Computed values

Compound	Symmetry	System	measured	Theory	Remark	Result
ordered Mg0.5Hg0.5Te	Amm2, #38	-	-	GGA-PBEsol	-	vt (polycrystal) 1.245 km s⁻¹; Debye temperature ΘD from the average sound velocity 128.8 K
nickel(II) oxide	R-3m, #166	-2% uniaxial strain along [1-100]	unstrained NiO (R-3m): band gap = 4.0 eV (powder, O K-edge x-ray emission and absorption)	PBEsol+SOC	-	computed electronic band gap 0.7 eV
ordered Cs0.5Rb0.5LiTe	P4mm, #99	-	-	HSE	-	lowest optical phonon frequency at Γ (imaginary shown as negative) 52.32 1/cm
Na4H4TeSSe2	Cm, #8	-	-	HSE12s	without LO-TO splitting	top zone-centre optical mode 2656 1/cm